DFT results

HSE gives chalcopyrite ZnSiAs2 a calculated band gap of 1.79 eV. In experiments on it, the band gap is 1.74 eV (chalcopyrite, 300 K).

r²SCAN+rVV10 predicts that chalcopyrite CuAlS2 has an atomic volume of 18.1 Å^3/atom. When it is measured, the volume is 18.38 Å³/atom (diffraction).

r²SCAN predicts that HfZrTa4Nb4 (P4/m) has a net magnetization of 0.00 Bohr magnetons per atom.

r²SCAN predicts that Bi2O2(TeO3) (Cm) has an enthalpy of formation of -1.21 eV per atom.

r²SCAN predicts that a (111)-oriented surface of GdMnCu4 (F-43m) has a surface formation energy of 1.44 J/m2.

r²SCAN+rVV10 gives a (110)-oriented surface of Cs2ZrO3 (Cmcm) a surface formation energy of 0.44 J/m2.

HSE predicts that CuGaCOCl4 (P-1) has a calculated band gap of 5.12 eV.

r²SCAN gives Sc3AlB (Pm-3m) a G of 59 GPa and a Young's modulus of 144 GPa.

r²SCAN predicts that a (101)-oriented surface of LiPd2Ga (P4/mmm) has a surface formation energy of 1.37 J/m2.

r²SCAN predicts that LuCo2Si2 (Pbcm) has an enthalpy of formation of -0.58 eV per atom.

HSE gives Cu3TiO4 (P2/m) a HSE06 maximum zone-center phonon frequency without the non-analytical term correction of 802 cm^-1, a band strength A of the most intense infrared absorption with the HSE06 hybrid functional of 2623 km/mol per formula unit, a volume-normalised total infrared band strength at the HSE06 level of 77.10 km/mol per Å³, a fraction of the total IR intensity in the strongest line (HSE06) of 37 % and a HSE06 frequency of the most intense IR mode of 263 cm^-1.

HSE gives Ca2NbO4 (Pbam) a HSE06 maximum zone-center phonon frequency without the non-analytical term correction of 708 cm^-1, a band strength A of the most intense infrared absorption with the HSE06 hybrid functional of 1892 km/mol per formula unit, a volume-normalised total infrared band strength at the HSE06 level of 65.84 km/mol per Å³, a fraction of the total IR intensity in the strongest line (HSE06) of 32 % and a HSE06 frequency of the most intense IR mode of 317 cm^-1.

r²SCAN predicts that ScHf4Ir3Pt2Sn2Bi2Te (Cm) has a bulk modulus B of 144 GPa.

r²SCAN+rVV10 predicts that a (010)-oriented surface of P4S6 (P21/c) has a surface formation energy of 0.13 J/m2.

r²SCAN gives Tc4C (R-3m) a bulk modulus B of 330 GPa.

r²SCAN predicts that NaLiB2C2 (Pbam) has a calculated band gap of 0.00 eV.

r²SCAN gives ZnSb2O4 (P42/mbc) a calculated band gap of 3.03 eV.

r²SCAN predicts that KMg3GeAs (P4/nmm) has a net magnetization of 0.00 Bohr magnetons per atom.

perturbation theory (r²SCAN) predicts that CdHfN2 (R-3m) (temperature: 600, bands: hse06, carriers: holes, doping: 19) has an AMSET input high-frequency relative permittivity of 8.5.

r²SCAN+rVV10 predicts that K18Pr16Se3S32 (P2) (remark: 4f moments left out) has a net magnetization of 0.00 Bohr magnetons per atom.

r²SCAN predicts that MgIrB4 (Pbam) has a density of 7.58 g/cm^3, an E_hull (compound itself excluded from the hull) of 58 meV/atom, a cohesive energy E_c of 5.85 eV per atom and a DOS(E_F) of 0.11 per eV per atom.

r²SCAN+rVV10 predicts that CsScP2Se6 (P312) has an atomic volume of 33.0 Å^3/atom.

HSE gives Ag2CdGeS4 (I-42m) a HSE06 maximum zone-center phonon frequency without the non-analytical term correction of 382 cm^-1, a band strength A of the most intense infrared absorption with the HSE06 hybrid functional of 766 km/mol per formula unit, a volume-normalised total infrared band strength at the HSE06 level of 10.69 km/mol per Å³, a fraction of the total IR intensity in the strongest line (HSE06) of 39 % and a HSE06 frequency of the most intense IR mode of 365 cm^-1.

r²SCAN gives CdZnGa3As3S2 (Cm) a density of 4.98 g/cm^3, an E_hull (compound itself excluded from the hull) of 25 meV/atom and a cohesive energy E_c of 3.16 eV per atom.